{"compound": "cubic TeZn", "measured": "band gap 2.26 eV", "method": "PBE0@PBE", "calculated widest gap near the Fermi level [eV]": 2.751, "calculated gap between filled and empty levels [eV]": 2.751}
{"compound": "Al2AsBi", "space_group": "R3m", "system": "(11-20) facet, 8.4 Å slab", "method": "HSE", "ionization energy [eV]": 5.00}
{"compound": "MoFePtNi", "space_group": "P4mm", "system": "(110) surface, 5.7 Å film", "method": "GGA-PBE", "work function [eV]": 4.64}
{"compound": "face-centered cubic Cu", "system": "platinum substitutional, 1 out of 27", "method": "PET-OMAD-S (machine-learned potential)", "substitution energy [eV]": -0.57}
{"compound": "mercury beryllium sulfide (HgBe3S4)", "space_group": "Cm", "system": "gallium atom occupying a beryllium lattice site (site 1 of 3), 16.7% Ga doping", "method": "GGA-PBE", "lattice constant a [Å]": 14.03, "lattice constant b [Å]": 3.662, "lattice constant c [Å]": 6.320, "mean distance from the doped site to its 4 nearest neighbours [Å]": 2.454, "change in volume per atom [%]": 6.085}
{"compound": "Al3In2GaSe6", "system": "sheet", "method": "GGA-PBE", "remark": "doubtful", "electron affinity [eV]": 3.70}
{"compound": "zirconium tin selenide (ZrSnSe4)", "space_group": "C2/m", "method": "PBE+D3(BJ)", "mean spacing of the layers [Å]": 5.993}
{"compound": "rock-salt LaO", "system": "nitrogen atom occupying an oxygen lattice site, 1 out of 16", "method": "AM05", "density of states within about 0.4 eV of the Fermi level [states/eV per atom]": 0.433}
{"compound": "CN2V3", "space_group": "P-3m1", "system": "oxygen atom occupying a carbon lattice site, 1 out of 4", "method": "GGA-PBE", "lattice constant a [Å]": 2.923, "lattice constant c [Å]": 7.208, "mean distance from the doped site to its 6 nearest neighbours [Å]": 2.205, "change in volume per atom [%]": 0.529}
{"compound": "HfB2", "system": "(11-20) film, about 8 Å thick, with Mg for the outermost Hf", "method": "GGA-PBEsol", "density of states within about 0.2 eV of the Fermi level [states/eV per atom]": 0.239}
{"compound": "tin lead sulfide (SnPbS2)", "space_group": "P4/mmm", "method": "MACE-MPA-0 (machine-learned potential)", "volume [Å³/atom]": 26.2}
{"compound": "Cu3Pt", "space_group": "Pm-3m", "system": "(111) surface, 6.4 Å film", "method": "GGA-PBEsol", "remark": "doubtful: the k-mesh, or the interpolation on it, may be too coarse", "work function [eV]": 5.25}
{"compound": "GeSb2S4", "system": "neutral Ge vacancy in a sheet, 28-atom cell, from the pure elements", "method": "DFT-LDA", "remark": "doubtful: it includes the strain energy of another functional's geometry", "formation energy [eV]": 1.34}
{"compound": "Br3Sb", "space_group": "R-3", "system": "two-dimensional (2D) nanosheet, 3 layers thick", "method": "DFT-LDA", "calculated smallest direct gap [eV]": 2.648}
{"compound": "As3SeZr2", "space_group": "P4mm", "system": "sulfur atom occupying a selenium lattice site, 1 out of 4", "method": "SevenNet-0 (machine-learned potential)", "substitution energy [eV]": -0.18}
{"compound": "C", "space_group": "R-3m", "system": "two-dimensional (2D) nanosheet, 3 layers thick", "measured": "C (graphene, P63/mmc): work function 4.6 eV (monolayer)", "method": "rVV10", "work function [eV]": 4.32}
{"compound": "zinc-blende CdTe", "space_group": "F-43m", "system": "(110) facet, 4.7 Å slab", "measured": "CdTe (cubic, F-43m): electron affinity 4.28 eV", "method": "GGA-PBE", "electron affinity [eV]": 3.49}
{"compound": "ordered W0.5Mo0.5Si2", "space_group": "Cmmm", "method": "r²SCAN", "formation energy [eV/atom]": -0.39}
{"compound": "Au-Ag compound AuAg3", "system": "(0001) slab, thickness ~7 Å, Pt replacing the outermost Ag atoms", "method": "GGA-PBE", "work function [eV]": 5.72}
{"compound": "pyrite-type PtSb2", "space_group": "Pa-3", "system": "(001) surface, 13.1 Å film", "method": "GGA-PBE", "remark": "doubtful: the k-points may have missed a band edge, or a crossing of bands", "ionization energy [eV]": 4.58}
{"compound": "aluminum nitride (AlN)", "space_group": "P-6m2", "system": "two-dimensional (2D) nanosheet, 3 layers thick", "measured": "bulk AlN (wurtzite, P63mc): band gap 6.28 eV (300 K)", "method": "SCAN", "calculated band gap [eV]": 2.86}
{"compound": "lead tin oxide (PbSnO2)", "space_group": "P4mm", "method": "rev-vdW-DF2", "volume [Å³/atom]": 19.0}
{"compound": "Pt-Ni compound PtNi2", "space_group": "I4/mmm", "system": "(100) facet, 5.3 Å slab", "method": "PET-OMat-S (machine-learned potential)", "surface energy [J/m2]": 2.06}
{"compound": "GeSi13", "space_group": "R3m", "system": "neutral antisite germanium on the silicon sublattice (site 7 of 13), Si-rich environment, 42 atoms per supercell", "method": "WC", "remark": "doubtful: it includes the strain energy of another functional's geometry", "formation energy [eV]": -0.03}
{"compound": "BiSb3Se4Te2", "space_group": "Pm", "system": "sheet, 2 layers", "method": "r2SCAN+rVV10", "ionization energy [eV]": 5.36}
{"compound": "hcp Li", "space_group": "P63/mmc", "method": "r²SCAN", "density of states within about 0.4 eV of the Fermi level [states/eV per atom]": 0.429}
{"compound": "PdTe2", "space_group": "P-3m1", "system": "(10-10) surface, 7.1 Å film", "method": "WC", "remark": "doubtful: it includes the strain energy of another functional's geometry", "surface energy [J/m2]": 0.53}
{"compound": "B4 MgO", "measured": "MgO (NaCl type, Fm-3m): band gap 8.0 eV", "method": "GGA-PBE", "calculated band gap [eV]": 3.41}
{"compound": "ordered ZnS0.5Te0.5", "space_group": "R3m", "system": "gallium atom occupying a zinc lattice site (next to 3 S and 1 Te), 7.14% Ga doping", "measured": "undoped ZnS0.5Te0.5 (alloy): band gap 2.36 eV", "method": "PBE0", "remark": "doubtful: the moment doesn't fit the electron count, so bands are partly filled on this k-mesh", "calculated widest gap near the Fermi level [eV]": 0.850, "calculated gap between filled and empty levels [eV]": 0.000, "net spin moment of the cell [μB]": 0.745, "largest spin moment on one atom [μB]": 0.231}
{"compound": "Au-Cd compound Au3Cd2", "space_group": "C2/m", "method": "PBEsol+D3(BJ)", "density of states within about 0.2 eV of the Fermi level [states/eV per atom]": 0.268}
{"compound": "MnP-type WP", "space_group": "Pnma", "system": "(100) surface, 11.5 Å film", "method": "PET-OMat-S (machine-learned potential)", "surface energy [J/m2]": 2.14}
{"compound": "PbCdSSe", "space_group": "P63mc", "system": "(10-10) surface, 3.6 Å film", "method": "r²SCAN", "mean distance to the nearest neighbour [Å]": 2.610, "distance between the film's outermost nuclei [Å]": 1.322, "shortest distance between two atoms [Å]": 2.507}